Computed values

According to hybrid DFT (HSE06), BiCs2F6Li [No. 225] has a calculated minimum direct band gap of 6.82 eV, a ρ_calc of 5.45 g/cm3 and a ΔE vs. competing phases of 45 meV atom⁻¹.

At the hybrid DFT (HSE06) level, CuLiS3Zr [No. 36] shows a calculated minimum direct band gap of 1.42 eV.

According to hybrid DFT (HSE06), O3PbS [No. 11] has a calculated minimum direct band gap of 4.44 eV.

According to hybrid DFT (HSE06), AlAsO4 [I-4] has a calculated minimum direct band gap of 6.69 eV.

At the r²SCAN+rVV10 level, Br2Pb2S [No. 166] shows a calculated minimum direct band gap of 1.73 eV.

At the hybrid DFT (HSE06) level, cubic BiK3 shows a calculated minimum direct band gap of 0.78 eV.

At the r²SCAN+rVV10 level, MoO6Te [No. 148] shows a calculated minimum direct band gap of 2.55 eV.

According to hybrid DFT (HSE06), Br5CsSn2 [No. 140] has a calculated minimum direct band gap of 3.30 eV and a calculated Eg (with SOC) of 3.02 eV. Measurements on it find a band gap of 3.3 eV (powder, diffuse reflectance) and an optical gap of 3.3 eV (powder, diffuse reflectance).

According to DFT-PBE, LuAuSe2 [Pnnm] has a calculated minimum direct band gap of 1.38 eV.

According to hybrid DFT (HSE06), CdSbAsO6 [P312] has a calculated minimum direct band gap of 4.18 eV, a ρ_calc of 6.24 g/cm3 and a ΔE vs. competing phases of 18 meV atom⁻¹.

At the hybrid DFT (HSE06) level, Hg2SnCl6 [C2/m] shows a calculated minimum direct band gap of 3.46 eV.

At the hybrid DFT (HSE06) level, thortveitite-type In2Ge2O7 [C2/m] shows a calculated minimum direct band gap of 3.86 eV. In experiments on it, the band gap is 4.43 eV.

At the hybrid DFT (HSE06) level, MgTe4Y2 [No. 10] shows a calculated minimum direct band gap of 1.20 eV.

At the hybrid DFT (HSE06) level, Y4CdBr12 [C2/m] shows a calculated minimum direct band gap of 1.05 eV.

According to hybrid DFT (HSE06), F2O3P4Si2 [No. 2] has a calculated minimum direct band gap of 1.44 eV.

At the hybrid DFT (HSE06) level, CsKS6Ta2 [No. 1] shows a calculated minimum direct band gap of 2.01 eV.

According to hybrid DFT (HSE06), BiAl2Se4 [P4/nnc] has a calculated minimum direct band gap of 3.06 eV.

According to DFT (r2SCAN), KSbSr [No. 62] has a calculated minimum direct band gap of 1.95 eV.

At the hybrid DFT (HSE06) level, BaThF6 [P-6m2] shows a calculated minimum direct band gap of 7.50 eV.

According to hybrid DFT (HSE06), BaBr2F [No. 15] has a calculated minimum direct band gap of 3.29 eV.

At the hybrid DFT (HSE06) level, LiLaSiS4 [Ama2] shows a calculated minimum direct band gap of 3.55 eV. When it is measured, the band gap is 3.71 eV.

According to hybrid DFT (HSE06), NaO8S2Sc [No. 143] has a calculated minimum direct band gap of 6.73 eV.

According to DFT (r2SCAN), Ac2BaO5Pt [No. 62] has a calculated minimum direct band gap of 2.86 eV.

At the HSE06+D3 level, HfSnTe4 [No. 36] shows a calculated minimum direct band gap of 0.45 eV, a ρ_calc of 7.71 g/cm3 and a ΔE vs. competing phases of 26 meV atom⁻¹.

At the hybrid DFT (HSE06) level, NaBa2IO6 [Fm-3m] shows a calculated minimum direct band gap of 4.45 eV.

At the DFT (r2SCAN) level, Si3(BO3)4 [I-43d] shows a calculated minimum direct band gap of 6.86 eV.

At the hybrid DFT (HSE06) level, Cs3BP2 [C2/c] shows a calculated minimum direct band gap of 2.55 eV.

According to r²SCAN+rVV10, InNaSe2 [No. 122] has a calculated minimum direct band gap of 1.89 eV.

At the hybrid DFT (HSE06) level, FeRuP8 [C2] shows a calculated minimum direct band gap of 2.05 eV.

At the hybrid DFT (HSE06) level, AlInO3 [No. 161] shows a calculated minimum direct band gap of 4.12 eV.

According to hybrid DFT (HSE06), DyLiO6Ti2 [No. 146] (remark: 4f levels left out) has a calculated minimum direct band gap of 4.83 eV.

At the hybrid DFT (HSE06) level, SrCaAs2O7 [C2] shows a calculated minimum direct band gap of 5.68 eV.